First-principles data

According to hybrid DFT (HSE06), HgSiCl6 [R-3] has a mass density of 3.975 g/cc, an average nearest-neighbor distance ⟨dNN⟩ of 2.277 Å, an a-axis length of 6.182 Å, a c-axis lattice parameter of 16.71 Å and an average nearest-neighbor distance at the 6-coordinate Hg site of 2.719 Å. Experiment gives InSb (P63mc) a = 4.571, c = 7.522 Å (nanostructure, X-ray diffraction). Experiment gives InSb (cubic, F-43m) a density of 5.78 g/cm³. At the DFT (r2SCAN) level, wurtzite InSb shows a mass density of 5.574 g/cc, an average nearest-neighbor distance ⟨dNN⟩ of 2.837 Å, an a-axis length of 4.624 Å, a c-axis lattice parameter of 7.612 Å and an average nearest-neighbor distance at the 4-coordinate In site of 2.839 Å. At the DFT (r2SCAN) level, Mg4P2ClI [R-3m] shows a mass density of 3.051 g/cc, an average nearest-neighbor distance ⟨dNN⟩ of 2.692 Å, an a-axis length of 3.935 Å, a c-axis lattice parameter of 39.14 Å and an average distance from the Mg site to its first coordination shell of 2.696 Å. According to DFT (PBEsol), EuCa6 [R-3] has a mass density of 2.335 g/cc, an average nearest-neighbor distance ⟨dNN⟩ of 3.715 Å, an a-axis length of 16.13 Å, a c-axis lattice parameter of 3.715 Å and an average nearest-neighbor distance at the 8-coordinate Eu site of 3.723 Å.